MgGa₂ZnBa in I4̄m2, No. 119 by r2SCAN -> mass density 5.135 g/cm3, mean distance to the closest neighbouring atom 2.844 angstrom, unit-cell edge length a 4.581 angstrom, lattice constant c 11.29 angstrom, Mg-site bond length averaged over the 4 nearest neighbours 2.746 angstrom
zincblende InSb in F4̄3m, No. 216, uniaxially strained by +2.4% along [110] by PBEsol -> softest optical mode frequency at q = 0 (negative if unstable) 170.9 cm-1
InAuIrZr in F4̄3m, No. 216 by HSE06 -> softest optical mode frequency at q = 0 (negative if unstable) 31.34 cm-1
VRb₂F₄ in I4/mmm, No. 139, +0.5% (001) biaxial strain by HSE06 -> V/N 18 Å³ per atom
TiGeO₄ in I4̄m2, No. 119 by LAK (remark: doubtful: it includes the strain energy of another functional's geometry) -> mixing energy relative to TiO₂ and GeO₂ in the I41/amd structure 13.27 meV atom⁻¹
Pt₃SrP in I4mm, No. 107, in the unit cell of CaPt₃P by r2SCAN -> resistivity ρ at 300 K 46 micro-ohm cm
La₂TeSeH₂ in P6̄m2, No. 187 by HSE06 -> calculated energy band gap 2.5 eV
ZnPd₅V in P4/mmm, No. 123 by HSE06 -> V/N 15 Å³ per atom
SnHgAg₂STe₃ in Cm, No. 8, at 4 GPa by CAM-B3LYP+SOC -> calculated minimum direct band gap 2.709 eV
InKO₂ in R3m, No. 160 by HSE06 -> calculated energy band gap 3.7 eV
Co₂SrGeP in I4mm, No. 107 by MACE-MPA-0 (machine-learned potential) -> ΔE_f -0.6 eV atom⁻¹
Al₂PtNi in I4̄m2, No. 119 by MACE-MPA-0 (machine-learned potential) -> arithmetic mean of the Voigt and Reuss shear moduli 30.59 GPa, VRH Young's modulus 86.80 GPa, elastic tensor component C11 211.3 GPa, elastic tensor component C12 209.7 GPa, elastic tensor component C13 124.2 GPa, elastic tensor component C33 265.9 GPa
ScGe in Cmcm, No. 63, +1.6% (001) biaxial strain by LDA -> V/N 18 Å³ per atom
TiPtCu4 in F-43m by r2SCAN -> mass density 10.88 g/cm3, mean distance to the closest neighbouring atom 2.511 angstrom, unit-cell edge length a 6.721 angstrom, Pt-site bond length averaged over the 16 nearest neighbours 2.817 angstrom
rock-salt ZrC in Fm-3m, -1% uniaxial strain along [111] by CHGNet 0.3.0 (machine-learned potential) -> V/N 13 Å³ per atom; vs experimental value: unstrained ZrC (Fm-3m): volume = 12.98 Å³/atom (298 K, diffraction)
BiAs₃S₂Te₄ in R3m, No. 160, in the unit cell of BiSb₃S₂Te₄ by r2SCAN+D3(BJ) -> softest optical mode frequency at q = 0 (negative if unstable) -132.4 cm-1
VZrO₄ in Pc, No. 7 by r2SCAN -> magnetization M 0.2 μB/atom
rocksalt MgSe in Fm3̄m, No. 225 by HSE03 -> calculated energy band gap 2.4 eV; vs experimental value: MgSe (zincblende, F-43m): band gap = 4.0 eV
In₂MnZr₆ in P6̄2m, No. 189 by HSE06 -> calculated energy band gap 0.0 eV
Ti₃Ta₅C₄ in Cm, No. 8 by MACE-MPA-0 (machine-learned potential) (remark: doubtful: the cell is unstable against strain in DFT) -> bulk modulus B_0 220 GPa
Cu₂TeI₂Br₄ in P1̄, No. 2 by PET-OMat-S+D3(BJ) (machine-learned potential) -> V/N 30 Å³ per atom
Al₆Mg₂CaC₆ in P3̄1m, No. 162 by r2SCAN -> electron effective mass 0.43 m_0
Cs3Rb3H3BrCl2 in Cm by PET-MAD-S 1.6 (machine-learned potential) -> ΔE_f -1.2 eV atom⁻¹
AlInN₂ in P3m1, No. 156, +1% biaxial strain in (112̄0), no Poisson relaxation by PBEsol+D3(BJ) -> calculated energy band gap 0.9 eV; vs experimental value: Al0.5In0.5N (alloy, wurtzite, P63mc): optical gap = 2.56 eV (film, sputtered on sapphire, degenerate n-type 10^20-10^21 cm-3, Burstein-Moss shifted)